HSE06 run on CsPo (#55), ε_biax = +2% in the (001) plane finished: unit-cell edge length a = 6.458 angstrom, lattice parameter b = 12.11 angstrom, c-axis lattice parameter = 5.181 angstrom, crystal density = 5.602 g/cc, average distance from each atom to its closest neighbor = 3.468 angstrom, minimum distance from Po to its nearest neighbors = 2.980 angstrom
r²SCAN run on Au9In3Bi2Sb (R3), at 8 GPa finished: unit-cell edge length a = 7.877 angstrom, c-axis lattice parameter = 17.70 angstrom, crystal density = 13.91 g/cc, average distance from each atom to its closest neighbor = 2.724 angstrom, minimum distance from In to its nearest neighbors = 2.714 angstrom, volumetric change = -7.871 %
PBEsol run on Au5In2Sn2 (#164), 2 GPa finished: unit-cell edge length a = 4.313 angstrom, crystal density = 12.89 g/cc, average distance from each atom to its closest neighbor = 2.792 angstrom, minimum distance from Au to its nearest neighbors = 2.741 angstrom, volumetric change = -2.714 %
r2SCAN+rVV10 run on hexagonal Ge2Bi2Te5 finished: unit-cell edge length a = 4.305 angstrom, c-axis lattice parameter = 17.49 angstrom, crystal density = 7.107 g/cc, average distance from each atom to its closest neighbor = 3.013 angstrom, minimum distance from Bi to its nearest neighbors = 3.046 angstrom, maximum first-shell Bi–neighbour separation r_max = 3.264 angstrom; vs experiment: a = 4.286, c = 17.35 Å (trigonal), density 7.17 g/cm³ (trigonal, 293 K, calculated from lattice parameters)
r²SCAN run on In2Ga2PSb3 (#160) finished: unit-cell edge length a = 4.374 angstrom, c-axis lattice parameter = 86.02 angstrom, crystal density = 5.349 g/cc, average distance from each atom to its closest neighbor = 2.622 angstrom
r²SCAN run on Mn2Fe3Tl4 (#164), 12 GPa finished: unit-cell edge length a = 4.426 angstrom, c-axis lattice parameter = 8.536 angstrom, crystal density = 12.55 g/cc, average distance from each atom to its closest neighbor = 2.659 angstrom, mean distance between the thallium site and the 14 closest atoms = 2.944 angstrom
r²SCAN run on Co2Ni3Si10 (Immm) finished: unit-cell edge length a = 3.775 angstrom, lattice parameter b = 5.332 angstrom, c-axis lattice parameter = 18.89 angstrom, crystal density = 5.022 g/cc, average distance from each atom to its closest neighbor = 2.286 angstrom, minimum distance from Si to its nearest neighbors = 2.266 angstrom
r²SCAN run on Pt5AgSi (#123) finished: unit-cell edge length a = 3.924 angstrom, c-axis lattice parameter = 7.105 angstrom, crystal density = 16.87 g/cc, average distance from each atom to its closest neighbor = 2.536 angstrom
r²SCAN run on CoNi7Si2Ge2 (#6), ε_biax = +1% in the (010) plane finished: unit-cell edge length a = 5.116 angstrom, lattice parameter b = 3.663 angstrom, c-axis lattice parameter = 7.173 angstrom, crystal density = 8.292 g/cc, average distance from each atom to its closest neighbor = 2.321 angstrom, minimum distance from Ge to its nearest neighbors = 2.340 angstrom
r²SCAN run on Mn2SnGe (#107), ε_biax = +1% in the (001) plane finished: unit-cell edge length a = 2.904 angstrom, c-axis lattice parameter = 14.30 angstrom, crystal density = 8.290 g/cc, average distance from each atom to its closest neighbor = 2.517 angstrom, minimum distance from Mn to its nearest neighbors = 2.462 angstrom, maximum first-shell Mn–neighbour separation r_max = 2.904 angstrom
r²SCAN run on Hf7In (#65), 3 GPa finished: unit-cell edge length a = 6.378 angstrom, lattice parameter b = 12.59 angstrom, c-axis lattice parameter = 4.274 angstrom, crystal density = 13.20 g/cc, average distance from each atom to its closest neighbor = 3.087 angstrom, avg. 1NN shell distance (Hf site) = 3.266 angstrom
r2SCAN+D3(BJ) run on C4H7BrINS2 (#9) finished: unit-cell edge length a = 15.38 angstrom, lattice parameter b = 5.826 angstrom, c-axis lattice parameter = 12.08 angstrom, crystal density = 2.537 g/cc, average distance from each atom to its closest neighbor = 1.395 angstrom, β (conventional cell) = 124.7 °; vs experiment: a = 15.687, b = 5.807, c = 12.675 Å (293 K, X-ray diffraction, on the paper's own axes)
r²SCAN run on PtPd2Zn6 (#12), ε_biax = -1.5% in the (001) plane finished: unit-cell edge length a = 8.800 angstrom, lattice parameter b = 3.813 angstrom, c-axis lattice parameter = 8.065 angstrom, crystal density = 10.60 g/cc, average distance from each atom to its closest neighbor = 2.586 angstrom, minimum distance from Pd to its nearest neighbors = 2.570 angstrom
rVV10 run on C22H18O2 (P-1), at 1 GPa finished: unit-cell edge length a = 7.955 angstrom, lattice parameter b = 9.235 angstrom, c-axis lattice parameter = 10.21 angstrom, crystal density = 1.470 g/cc, average distance from each atom to its closest neighbor = 1.147 angstrom, minimum distance from C to its nearest neighbors = 1.085 angstrom; vs experiment: C22H18O2 (P-1): a = 8.128, b = 9.465, c = 10.758 Å (single crystal, 100 K, single-crystal X-ray diffraction, on the paper's own axes)
r2SCAN+rVV10 run on CrMn2I6 (#12), ε_biax = +0.5% in the (001) plane finished: unit-cell edge length a = 7.286 angstrom, lattice parameter b = 4.073 angstrom, c-axis lattice parameter = 20.47 angstrom, crystal density = 5.051 g/cc, average distance from each atom to its closest neighbor = 2.856 angstrom, minimum distance from Mn to its nearest neighbors = 2.893 angstrom
HSE06 run on ilmenite-type magnesium metagermanate, +1% [0001] uniaxial strain finished: unit-cell edge length a = 4.928 angstrom, c-axis lattice parameter = 13.88 angstrom, crystal density = 4.947 g/cc, average distance from each atom to its closest neighbor = 1.893 angstrom, minimum distance from Ge to its nearest neighbors = 1.861 angstrom, maximum first-shell Ge–neighbour separation r_max = 1.945 angstrom; vs experiment: unstrained MgGeO3 (ilmenite, R-3): a = 4.936, c = 13.76 Å, density 4.97 g/cm³
HSE06+D3 run on CCl3F3Si (#12), 1.5 GPa finished: unit-cell edge length a = 11.44 angstrom, lattice parameter b = 8.931 angstrom, c-axis lattice parameter = 5.967 angstrom, crystal density = 2.219 g/cc, average distance from each atom to its closest neighbor = 1.664 angstrom, minimum distance from Cl to its nearest neighbors = 2.000 angstrom; vs experiment: CCl3F3Si (C2/m): a = 11.644, b = 9.383, c = 6.227 Å (single crystal, single-crystal X-ray diffraction, on the paper's own axes)
r²SCAN run on HfWO5 (#12), -0.5% [001] uniaxial strain finished: unit-cell edge length a = 7.721 angstrom, lattice parameter b = 7.799 angstrom, c-axis lattice parameter = 6.811 angstrom, crystal density = 7.468 g/cc, average distance from each atom to its closest neighbor = 1.885 angstrom, minimum distance from O to its nearest neighbors = 1.846 angstrom
HSE06 run on In3Al2P3As2 (#160), ε_biax = -1.2% in the (0001) plane finished: unit-cell edge length a = 4.060 angstrom, c-axis lattice parameter = 50.71 angstrom, crystal density = 4.412 g/cc, average distance from each atom to its closest neighbor = 2.472 angstrom, minimum distance from As to its nearest neighbors = 2.460 angstrom, maximum first-shell As–neighbour separation r_max = 2.620 angstrom
PBEsol run on YNb2Al4 (I4/mmm) finished: unit-cell edge length a = 6.856 angstrom, c-axis lattice parameter = 5.417 angstrom, crystal density = 4.991 g/cc, average distance from each atom to its closest neighbor = 2.721 angstrom
HSE06 run on potassium niobate (#221), 16 GPa finished: unit-cell edge length a = 3.892 angstrom, crystal density = 5.071 g/cc, average distance from each atom to its closest neighbor = 2.107 angstrom, minimum distance from K to its nearest neighbors = 2.752 angstrom, maximum first-shell K–neighbour separation r_max = 2.752 angstrom, volumetric change = -6.596 %; vs experiment: KNbO3 (cubic perovskite, Pm-3m) at ambient pressure: a = 4.007 Å, density 4.634 g/cm³ (calculated from crystal structure)
r2SCAN+D3(BJ) run on niobium diselenide (#194), ε_biax = -3% in the (0001) plane finished: unit-cell edge length a = 3.365 angstrom, c-axis lattice parameter = 25.30 angstrom, crystal density = 6.716 g/cc, average distance from each atom to its closest neighbor = 2.576 angstrom, minimum distance from Se to its nearest neighbors = 2.574 angstrom, maximum first-shell Se–neighbour separation r_max = 2.579 angstrom; vs experiment: unstrained NbSe2 (4H, P63/mmc): a = 3.44, c = 25.24 Å (phase reported at Nb excess x 0.05-0.17); unstrained NbSe2 (hexagonal, P63/mmc): density 6.3 g/cm³ (298 K)
HSE06+D3 run on C4H5NO4S (#2), ε_biax = +1.5% in the (001) plane finished: unit-cell edge length a = 6.486 angstrom, lattice parameter b = 7.459 angstrom, c-axis lattice parameter = 7.485 angstrom, crystal density = 1.767 g/cc, average distance from each atom to its closest neighbor = 1.201 angstrom, minimum distance from N to its nearest neighbors = 1.045 angstrom; vs experiment: C4H5NO4S (P-1): a = 6.331, b = 7.472, c = 7.715 Å (150 K, X-ray diffraction, on the paper's own axes)
r²SCAN run on Sr2CdGeN (#11), ε_biax = -2% in the (001) plane finished: unit-cell edge length a = 7.439 angstrom, lattice parameter b = 3.761 angstrom, c-axis lattice parameter = 9.122 angstrom, crystal density = 5.103 g/cc, average distance from each atom to its closest neighbor = 2.416 angstrom, minimum distance from Cd to its nearest neighbors = 2.162 angstrom
r2SCAN+rVV10 run on SnPbAs2 (R3m) finished: unit-cell edge length a = 3.979 angstrom, c-axis lattice parameter = 21.87 angstrom, crystal density = 7.907 g/cc, average distance from each atom to its closest neighbor = 2.891 angstrom, minimum distance from Sn to its nearest neighbors = 2.832 angstrom, maximum first-shell Sn–neighbour separation r_max = 2.928 angstrom
r²SCAN run on Ag2InGaSeTe3 (#1), P1 configuration, 67% heteroatomic pairs finished: unit-cell edge length a = 6.320 angstrom, lattice parameter b = 6.376 angstrom, c-axis lattice parameter = 7.543 angstrom, crystal density = 5.811 g/cc, average distance from each atom to its closest neighbor = 2.599 angstrom
r²SCAN run on Zn4AlGaO7 (P63/mmc), +1.5% biaxial strain in the (0001) plane finished: unit-cell edge length a = 3.213 angstrom, c-axis lattice parameter = 32.65 angstrom, crystal density = 5.352 g/cc, average distance from each atom to its closest neighbor = 1.960 angstrom, minimum distance from Zn to its nearest neighbors = 1.970 angstrom, maximum first-shell Zn–neighbour separation r_max = 1.976 angstrom
r²SCAN run on Zr3NiO (#63), -0.5% [100] uniaxial strain finished: unit-cell edge length a = 3.318 angstrom, lattice parameter b = 10.97 angstrom, c-axis lattice parameter = 8.798 angstrom, crystal density = 7.227 g/cc, average distance from each atom to its closest neighbor = 2.364 angstrom, minimum distance from Ni to its nearest neighbors = 2.646 angstrom
r2SCAN+rVV10 run on W2Mo2SSe7 (#156), ε_biax = +0.5% in the (0001) plane finished: unit-cell edge length a = 3.306 angstrom, c-axis lattice parameter = 26.03 angstrom, crystal density = 7.711 g/cc, average distance from each atom to its closest neighbor = 2.516 angstrom, minimum distance from S to its nearest neighbors = 2.429 angstrom, maximum first-shell S–neighbour separation r_max = 2.429 angstrom
r²SCAN run on Ca2ZrSnS6 (#14), ε_biax = +0.8% in the (001) plane finished: unit-cell edge length a = 6.638 angstrom, lattice parameter b = 7.091 angstrom, c-axis lattice parameter = 11.60 angstrom, crystal density = 3.563 g/cc, average distance from each atom to its closest neighbor = 2.609 angstrom, minimum distance from Zr to its nearest neighbors = 2.554 angstrom
r2SCAN+D3(BJ) run on GeAsSe (#52), +4.5% [100] uniaxial strain finished: unit-cell edge length a = 5.311 angstrom, lattice parameter b = 9.978 angstrom, c-axis lattice parameter = 11.71 angstrom, crystal density = 4.847 g/cc, average distance from each atom to its closest neighbor = 2.398 angstrom, minimum distance from Se to its nearest neighbors = 2.366 angstrom; vs experiment: GeAsSe (Pnna): a = 5.062, b = 10.117, c = 11.687 Å (diffraction, on the paper's own axes); unstrained GeAsSe (Pnna): density 5.03 g/cm³ (X-ray density, X-ray diffraction)
PBEsol run on Ga2B3N3P2 (#119) finished: unit-cell edge length a = 2.889 angstrom, c-axis lattice parameter = 23.97 angstrom, crystal density = 4.578 g/cc, average distance from each atom to its closest neighbor = 1.779 angstrom, minimum distance from B to its nearest neighbors = 1.659 angstrom, maximum first-shell B–neighbour separation r_max = 1.870 angstrom